Computed values

Q: What does HSE06 give for hexagonal SnFe3 (+0.5% uniaxial deformation along [1-100])?
A: The calculated bandgap is 0.0 eV.

Q: What does HSE12s give for rutile-type ZrO2 [P42/mnm] (+2% biaxial strain in the (001) plane)?
A: The calculated bandgap is 5.4 eV.
In experiments on unstrained ZrO2 (P21/c), the band gap is 5.5 eV.